DFT results

Y4RuAg [F-43m, #216] by DFT (r2SCAN) => cell volume per atom 25.6 A^3/atom
Ba2CuOsO6 [I4/mmm, #139] by DFT (r2SCAN) => cell volume per atom 13.3 A^3/atom
La2Pd4CuSi3 [P-4m2, #115] by DFT (r2SCAN) => cell volume per atom 18.4 A^3/atom
Mn3Ni2Pt3 [Immm] by DFT (r2SCAN) => cell volume per atom 13.6 A^3/atom
La5RhTe4 [I4/mmm, #139] by r2SCAN+rVV10 => cell volume per atom 32.5 A^3/atom
WFe3Ir4 [C2/m] by DFT (r2SCAN) => cell volume per atom 13.7 A^3/atom
Ba4OSe2S [Imma, #74] by r2SCAN+rVV10 => cell volume per atom 31.2 A^3/atom
Pa2O5H2 [Cmmm, #65] by DFT (r2SCAN) => cell volume per atom 14.5 A^3/atom
KCo2O4 [Pmmn] by r2SCAN+U => cell volume per atom 12.3 A^3/atom
La2YCu6 [P6/mmm, #191] by DFT (r2SCAN) => cell volume per atom 19.8 A^3/atom
Ag2PdO2 [C2/m] by DFT (r2SCAN) => cell volume per atom 13.5 A^3/atom [lab value: Ag2PdO2 (Immm): volume 13.56 Å³/atom (diffraction)]
C36H29N3O8 [P1, #1] by r2SCAN+rVV10 => cell volume per atom 9.4 A^3/atom
CoNi9Rh2 [P4/mmm, #123] by DFT (r2SCAN) => cell volume per atom 11.2 A^3/atom
Co3TeI7 [P1] by r2SCAN+U+rVV10 => cell volume per atom 37.0 A^3/atom
Mg8Ir2In [Cm] by DFT (r2SCAN) => cell volume per atom 19.3 A^3/atom
Nb3SbTe3 [P63/m] by r2SCAN+rVV10 => cell volume per atom 25.6 A^3/atom
Cs2MnO4 [Pnma] by r2SCAN+U => cell volume per atom 21.1 A^3/atom [lab value: volume 20.99 Å³/atom (diffraction)]
CsRb2UCl6 [P21/c, #14] by r2SCAN+U => cell volume per atom 37.6 A^3/atom
Cu3Au7Al2 [P-1] by DFT (r2SCAN) => cell volume per atom 16.1 A^3/atom
Mg3Co4Si4 [I-43m, #217] by DFT (r2SCAN) => cell volume per atom 14.6 A^3/atom
ordered TiI1.5Cl0.5 [Pmn21, #31] by r2SCAN+U+rVV10 => cell volume per atom 32.5 A^3/atom
Nb2NiPd [P4/mmm, #123] by DFT (r2SCAN) => cell volume per atom 15.1 A^3/atom
Sr3In2As4 [Pnnm] by r2SCAN+rVV10 => cell volume per atom 28.5 A^3/atom
KPuO(PO4) [C2/c] by DFT (r2SCAN) => cell volume per atom 15.3 A^3/atom